Formula, Symmetry, Functional, Volume per atom [A^3/atom], measured
Mg2CaAs2, #164, PBEsol, 22.9, volume 23.26 Å³/atom (diffraction)